Simulation summary

SSeI4 (Cmmm)
functional: PBE0@PBE
calculated lowest direct bandgap: 2.183 eV

ordered In$_{0.6}$Ga$_{0.4}$Sb (Cm)
functional: PET-MAD-S 1.6+D3(BJ) (machine-learned potential)
remark: without LO-TO splitting
highest phonon wavenumber at q = 0 (without LO–TO splitting): 210 1/cm

GaInAsBi (Pmm2)
functional: PET-OMat-S (machine-learned potential)
bulk modulus K: 40 GPa

ordered Sn$_{0.125}$Si$_{0.375}$Ge$_{0.5}$ (P3m1)
functional: DFT (PBE)
cell volume per atom: 23.8 Å^3/atom

WZrS$_4$ (C2/m), 3 GPa
functional: DFT-LDA
calculated band gap: 0.00 eV

PbTaGe$_2$ (Pmm2)
functional: DFT (PBEsol)
ρ$_{calc}$: 8.818 g cm⁻³
average nearest-neighbor distance ⟨d$_{NN}$⟩: 2.639 angstrom
cell length a: 2.928 angstrom
b: 4.586 angstrom
lattice constant c: 7.481 angstrom
average of the 4 shortest interatomic distances from the Ta site: 2.739 angstrom

AlBN$_2$ (P3m1), under biaxial strain of +2% in the (0001) plane
functional: DFT (PBE)
harmonic mean of the directional hole effective masses: 0.798 m_0

GaAl$_2$B$_2$N$_5$ (R3m), ε_[0001] = -1.2%, uniaxial
functional: DFT (PBE)
remark: without LO-TO splitting
highest phonon wavenumber at q = 0 (without LO–TO splitting): 1152 1/cm

CaSnZnO3 (P4mm), at 1 GPa
functional: rev-vdW-DF2
cell volume per atom: 15.2 Å^3/atom

27R-SiC (R3m), ε_[11$\bar{2}$0] = -0.8%, uniaxial
functional: GFN1-xTB (tight binding)
remark: doubtful
m$_e$*: 0.57 m_0
observed: unstrained SiC (phase not stated): electron mass 0.6 m_e (mean value)

SSeTe₂Zn₄ (P4̄2m)
functional: DFT-LDA
cell volume per atom: 23.3 Å^3/atom

ReMoO$_6$ (P4mm), +3% [100] uniaxial strain, lateral dimensions fixed
functional: DFT (PBEsol)
remark: doubtful
elastic strain energy: 13.03 meV atom⁻¹

Al$_7$P$_3$As$_4$ (C2)
functional: SevenNet-l3i5 (machine-learned potential)
softest optical mode frequency at q = 0 (negative if unstable): 91.92 1/cm

BaSr$_2$Nb$_3$O$_9$ (P4/mmm)
functional: DFT (PBEsol)
remark: doubtful
electronic density of states near the Fermi level (within about 0.4 eV): 0.234 states/eV per atom

Mg2STe (P3m1)
functional: HSE06 hybrid DFT
calculated lowest direct bandgap: 2.381 eV

MnBiS$_2$Cl (C2/m), under biaxial strain of +3% in the (001) plane
functional: SCAN
largest on-site spin moment: 4.486 μB

Ba$_2$TiSnO$_6$ (P4/mmm), under biaxial strain of +1% in the (001) plane
functional: rigid-ion Morse (force field)
elastic strain energy: 2.060 meV atom⁻¹
average of the two in-plane principal stresses (tension taken as positive): 2.420 GPa

As2Sb2SeTe5 (Pm)
functional: PET-MAD-S 1.6 (machine-learned potential)
ΔE$_f$: -0.06 eV atom⁻¹

Mg$_4$SnSiO$_8$ (C2/m)
functional: PW91
m$_e$*: 0.34 m_0

CdSnS2 (P4mm)
functional: rVV10
cell volume per atom: 25.7 Å^3/atom

Cd2Zn6S7Se (Cm), +0.75% biaxial strain in the (010) plane
functional: PET-MAD-S 1.6 (machine-learned potential)
elastic strain energy: 0.900 meV atom⁻¹
average of the two in-plane principal stresses (tension taken as positive): 0.889 GPa

defect chalcopyrite ZnIn$_2$Te$_4$
functional: r2SCAN meta-GGA
cell volume per atom: 34.3 Å^3/atom

wurtzite HgS (P6$_3$mc), ε_[11$\bar{2}$0] = -1.2%, uniaxial
functional: PET-MAD-S 1.6 (machine-learned potential)
cell volume per atom: 26.1 Å^3/atom
observed: unstrained HgS (F-43m): volume 25.05 Å³/atom (diffraction)

BiCrO$_3$ (R32), ε_[0001] = -2%, uniaxial
functional: DFT (PBEsol)
largest on-site spin moment: 2.368 μB
elastic strain energy: 0.961 meV atom⁻¹
applied uniaxial stress (σ > 0 for tension): -1.178 GPa
observed: unstrained BiCrO3 (C2/c): ordered moment 2.55 μB (for Cr, by neutron diffraction)